TlMnF3 [Pm-3m], -2% uniaxial strain along [001]
functional: AM05
net spin moment: 0.00 μ_B/atom

Ni$_{5}$Si [Cmmm, #65], ↑↓↑↓ spin stacking of (100) planes
functional: PBEsol+SOC
net spin moment: 0.00 μ_B/atom

VSn$_{4}$Te$_{10}$ [P$\bar{3}$m1, #164], -3% uniaxial deformation along [11$\bar{2}$0], cell otherwise fixed
functional: rVV10
net spin moment: 0.12 μ_B/atom

L21 HfCo$_{2}$Ga
functional: SCAN+rVV10
net spin moment: 0.26 μ_B/atom
lab value: saturation moment per atom = 0.15 μB